Calculated properties

Experiment gives Pt2Si3 (P63/mmc) a = 3.841, c = 11.924 Å (film, X-ray diffraction).
Task: estimate the r2SCAN result for Pt$_2$Si$_3$ in P6$_3$/mmc, no. 194 (at p = 12 GPa).
Answer: lattice constant a 3.827 Å, lattice constant c 11.84 Å, density 10.49 g/cm³, mean distance to the nearest neighbour 2.417 Å, shortest distance from Pt to its first shell of neighbours 2.377 Å and longest distance from Pt to its first shell of neighbours 2.658 Å

Q: What does rev-vdW-DF2 give for Lu$_2$GeBr$_2$ in P-3m1, no. 164?
A: The volume is 27.1 Å³/atom.

Q: What does PBEsol give for SnTlFe$_6$ in P4/mmm, no. 123 (magnetic ordering: ferromagnetic)?
A: The density of states within about 0.2 eV of the Fermi level is 0.914 states/eV per atom, the spin polarisation near the Fermi level is -45.42 % and the largest spin moment on one atom is 2.557 μB.

Task: estimate the MACE-MPA-0 (machine-learned potential) result for ScZn$_2$LiO$_4$ in Ama2, no. 40.
Answer: volume 12.5 Å³/atom

Q: What does r2SCAN give for RuPtPdCu in F-43m (on the lattice of FePtPdCu)?
A: The density of states within about 0.2 eV of the Fermi level is 0.742 states/eV per atom, the mean Fermi velocity is 2.723 10⁵ m/s, the spin polarisation near the Fermi level is -28.97 % and the largest spin moment on one atom is 2.037 μB.

Q: What does HSE06 give for W2RuPt2Si4 in P3m1?
A: The density of states within about 0.2 eV of the Fermi level is 0.326 states/eV per atom.

Q: What does PBEsol give for InLaCa$_2$S$_4$ in P2/m, no. 10?
A: The volume is 24.5 Å³/atom.

Q: What does MS0 give for P$_2$O$_2$Se in I4/mmm, no. 139?
A: The computed band gap is 0.00 eV.

Q: What does BLYP give for MnRb$_2$Br$_4$ in Fmmm, no. 69 (ε_[001] = +1%, uniaxial)?
A: The largest spin moment on one atom is 4.464 μB.

Q: What does PBEsol give for TlTi$_3$Zr$_3$Hf in P3m1, no. 156?
A: The density of states within about 0.4 eV of the Fermi level is 1.171 states/eV per atom.

In the lab, Ga2Se3 (Cc) shows a volume of 24.56 Å³/atom (diffraction).
Task: estimate the PBEsol result for monoclinic gallium(III) selenide.
Answer: volume 24.5 Å³/atom

Q: What does r2SCAN give for PdPt$_2$Fe$_8$Mn in Amm2, no. 38 (sheared by +2.25% between the [001] and [010] axes) (remark: not the ground state)?
A: The spin polarisation near the Fermi level is -58.32 %, the largest spin moment on one atom is 3.860 μB, the energy relative to the unstrained cell is -8.254 meV/atom and the shear stress is 0.453 GPa.